DFT results

Calculations on WPd3Cu2 in P4/mmm (-1% biaxial strain in the (001) plane) with HSE yield a near-Fermi-level density of states (DOS, window half-width ≈ 0.2 eV) of 0.414 states/eV per atom. With r²SCAN+D4, we obtain for tetragonal KrF2 in I4/mmm (at 4 GPa) a mean atomic volume of 15.5 Å^3/atom. Calculations on Cr2GaC MAX phase (-3% biaxial strain in the (0001) plane, other dimensions held) with AM05 yield a near-Fermi-level density of states (DOS, window half-width ≈ 0.2 eV) of 0.696 states/eV per atom. With BEEF-vdW, we obtain for orthorhombic Cu2CdSnTe4 in Aem2 a mean atomic volume of 32.3 Å^3/atom. Calculations on CaNi3Si2 in P6/mmm with HSE (remark: doubtful: it includes the strain energy of another functional's geometry) yield an E_f of -0.60 eV/atom. With GGA-PBEsol, we obtain for Co3Ni7 in Amm2 (+2% uniaxial strain along [100]) a unit cell dimension a of 3.542 Å, a b lattice parameter of 3.453 Å, a cell length c of 17.07 Å, a ρ of 9.350 g/cc, a mean nearest-neighbour (NN) spacing of 2.419 Å and a min. Ni–1NN distance of 2.411 Å. With PET-MAD-S 1.6+D3(BJ) (machine-learned potential), we obtain for tetragonal Ag2AlGaTe4 in I-4 an E_f of -0.37 eV/atom. Calculations on tetragonal WCo4 in I4/m with GGA-PBEsol yield a near-Fermi-level density of states (DOS, window half-width ≈ 0.2 eV) of 1.252 states/eV per atom, a spin polarization P close to the Fermi level of -21.01 % and a maximum atom-resolved spin moment of 0.938 Bohr magnetons. With GGA-PBEsol, we obtain for tetragonal MoGa in I4_1/amd a near-Fermi-level density of states (DOS, window half-width ≈ 0.2 eV) of 0.618 states/eV per atom. With GGA-PBEsol, we obtain for orthorhombic VTe in Cmcm a mean atomic volume of 20.6 Å^3/atom. When VTe (P63/mmc) is measured, the volume is 20.61 Å³/atom (diffraction). Calculations on CsCl-type YSb in Pm-3m with RPA@r²SCAN yield an E_f of -0.94 eV/atom. Experimentally, YSb (Fm-3m) has a formation enthalpy of -249.3 kJ/mol (powder, high-temperature direct synthesis calorimetry). Calculations on trigonal CsKTeSe in P3m1 with MS1 yield a calculated minimum vertical band gap of 1.397 eV. Calculations on AgInTeS in I212121 with GGA-PBEsol yield a mean atomic volume of 28.0 Å^3/atom. Calculations on orthorhombic MgZnLa2In2 in Immm with HSE yield a frequency of the lowest Γ-point optical mode (negative values denote imaginary frequencies) of 48.50 cm-1. With HSEsol, we obtain for tetragonal MgGa6Al in P4/mmm (at 2.5 GPa) a mean atomic volume of 16.7 Å^3/atom. Calculations on triclinic C10H6Te2 in P-1 with r²SCAN+D3(BJ) yield a CBM effective mass of 1.68 m_0. Calculations on TaNbS4 in P2/m with r²SCAN+rVV10 yield a refractive index at 193 nm of 2.430 and an extinction coefficient at 193 nm of 2.056. With HSE, we obtain for orthorhombic BaSr2Hg4 in Immm (-1.5% biaxial strain in the (001) plane) a calculated band gap E_g of 0.00 eV. Calculations on cubic Hf4NiPd7Sn4 in P-43m with GGA-PBEsol yield a near-Fermi-level density of states (DOS, window half-width ≈ 0.4 eV) of 0.422 states/eV per atom. Calculations on rhombohedral Bi3Se4 in R-3m (at 0.5 GPa) with rev-vdW-DF2 yield a near-Fermi-level density of states (DOS, window half-width ≈ 0.2 eV) of 0.422 states/eV per atom. Calculations on cubic FeIr2Ga in Fm-3m (at 6 GPa) with GGA-PBEsol yield a mean atomic volume of 13.2 Å^3/atom. With TASK, we obtain for tetragonal UAg2Si2 in I4/mmm a net spin moment of 0.58 μ_B/atom. With GGA-PBEsol, we obtain for YAuOSe in Cmme (remark: doubtful) a m_h* (harmonic average over directions) of 0.270 m_0. With r²SCAN+D3(BJ), we obtain for orthorhombic CrIrTe in Cmcm (at 4 GPa) a reflectivity at 589 nm of 56.19 %, a refractive index at 589 nm of 5.016, an extinction coefficient at 589 nm of 3.099, a refractive index at 193 nm of 1.505 and an extinction coefficient at 193 nm of 1.972. With GGA-PBEsol, we obtain for Ag2Au in P-3m1 a near-Fermi-level density of states (DOS, window half-width ≈ 0.2 eV) of 0.267 states/eV per atom, an avg. Fermi velocity v_F of 12.99 10⁵ m/s, an isotropic shear modulus μ (Hill approximation) of 32.91 GPa, a Young's modulus (Voigt–Reuss–Hill average) of 91.42 GPa, a second-order elastic constant C11 of 188.1 GPa and a second-order elastic constant C12 of 116.2 GPa. With PET-MAD-S 1.6 (machine-learned potential), we obtain for tetragonal Li4Au3Sb in I4/mmm a K_0 of 54 GPa. With r²SCAN, we obtain for hexagonal Ti2Co3Ge in P6_3/mmc (remark: doubtful: it includes the strain energy of another functional's geometry) an E_f of -0.38 eV/atom. Calculations on KLiNb2Se6 in R3 with SevenNet-0 (machine-learned potential) yield a frequency of the lowest Γ-point optical mode (negative values denote imaginary frequencies) of 33.86 cm-1. Calculations on AgAlGeO4 in I-4 (I-4 order with 33% unlike pairs) with r²SCAN yield an energy per atom referenced to the I-4-ordered phase with 100% unlike pairs of 53.43 meV/atom. With optPBE-vdW, we obtain for Cd3S2Te in P-3m1 a mean atomic volume of 23.7 Å^3/atom. With r²SCAN, we obtain for Zr2SbP in P63/mmc a near-Fermi-level density of states (DOS, window half-width ≈ 0.2 eV) of 0.248 states/eV per atom. Calculations on Sc4RuCo in P4/mmm (+1.5% biaxial strain in the (001) plane, other dimensions held) with GGA-PBEsol yield a mean nearest-neighbour (NN) spacing of 2.711 Å, a min. Ru–1NN distance of 2.725 Å and a longest Ru–neighbour distance in the first coordination sphere of 2.725 Å.